Computed values

| crystal | space group | method | result | lab value |
|---|---|---|---|---|
| ZnRb4O3 | Cc | DFT-PBE | net magnetic moment 0.00 μB/atom | - |
| Li3VO4 | Pmn21 | DFT-HSE06 | calculated least direct gap 5.83 eV | optical gap = 3.87 eV (single crystal, UV-visible transmission edge) |
| ZrLiHTeO6 | P1 | r2SCAN+rVV10 | formation energy -2.10 eV/atom | - |
| HgPd2S3 | P-3m1 | DFT-r2SCAN | formation energy -0.36 eV/atom | - |